{"formula": "Ga2PSb", "sg": "P3m1, no. 156", "xc": "MACE-MPA-0 (machine-learned potential)", "mean atomic volume [Å^3/atom]": 25.5}
{"formula": "Al2LuLaO6", "sg": "R3, no. 146", "xc": "DFT-PBE", "remark": "doubtful", "CBM effective mass [m0]": 5.77}
{"formula": "SnGeO4", "sg": "P21/m", "xc": "PBE+D3(BJ)", "remark": "doubtful: it includes the strain energy of another functional's geometry", "formation energy per atom [eV per atom]": -1.61}
{"formula": "Al6La", "sg": "P4/nbm, no. 125", "case": "Zr atom occupying a La lattice site, 1 in every 4 substituted", "xc": "DFT-r2SCAN", "a [Å]": 5.912, "c-axis lattice parameter [Å]": 7.915, "⟨d_NN⟩ (dopant site, 12-fold coordination) [Å]": 3.152, "ΔV_atom/V_atom [%]": -3.689}
{"formula": "YLaTe6", "sg": "Amm2, no. 38", "case": "freestanding sheet, thickness of 2 layers", "xc": "DFT (LDA)", "density of electronic states g(E) within roughly 0.2 eV on either side of the Fermi level [states/eV per atom]": 0.239}
{"formula": "K4HfCS6", "sg": "Imm2", "xc": "HSE06@PBE", "computed minimum direct band gap [eV]": 3.180}
{"formula": "LaSiGeTaO8(100) surface", "sg": "I-4m2, no. 119", "case": "t_film = 3.5 Å", "xc": "DFT-r2SCAN", "electron affinity [eV]": 4.59}
{"formula": "TiPt2S2Se4", "sg": "P3m1", "xc": "PBE+D3(BJ)", "a [Å]": 3.631, "c-axis lattice parameter [Å]": 15.47}
{"formula": "Ge2Si", "sg": "I-4m2, no. 119", "case": "neutral Cu interstitial, 30-atom cell, Si-rich growth conditions", "xc": "PET-OMAD-S (machine-learned potential)", "E_f [eV]": 1.43}
{"formula": "Ga3PAs2(010) surface", "sg": "Imm2, no. 44", "case": "t_film = 11.8 Å", "xc": "DFT-PBEsol", "computed band gap E_g [eV]": 0.89}
{"formula": "α-tin selenide", "case": "freestanding sheet, thickness of 3 layers", "experiment": "SnSe (alpha phase, Pnma): band gap 1.4 eV (few layers, film, 6 layers, 4.2 K, scanning tunneling spectroscopy)", "xc": "DFT-r2SCAN", "computed band gap E_g [eV]": 1.07}
{"formula": "Nb3ZrSi2C6", "sg": "P3m1, no. 156", "case": "N atom occupying a C lattice site (site 5 of 6), 16.7% N doping", "xc": "rSCAN", "density of electronic states g(E) within roughly 0.4 eV on either side of the Fermi level [states/eV per atom]": 0.390}
{"formula": "trigonal iron thiogallate", "case": "freestanding sheet, layer count 1", "xc": "DFT (LDA)", "net spin moment [Bohr magnetons per atom]": 0.53}
{"formula": "NiIrRuPdSi8", "sg": "P2/m, no. 10", "xc": "PET-OMat-S (machine-learned potential)", "mean atomic volume [Å^3/atom]": 15.1}
{"formula": "B-tantalum pentoxide", "case": "N atom occupying an O lattice site (site 2 of 3), 5% N doping", "xc": "DFT-PBEsol", "total magnetization of the cell [Bohr magnetons]": 1}
{"formula": "PbS", "sg": "P63mc", "case": "(10-10) surface, 7.1 Å film", "experiment": "bulk PbS (phase not stated): band gap 0.4 eV (195 K)", "xc": "DFT (LDA)", "computed band gap E_g [eV]": 0.72}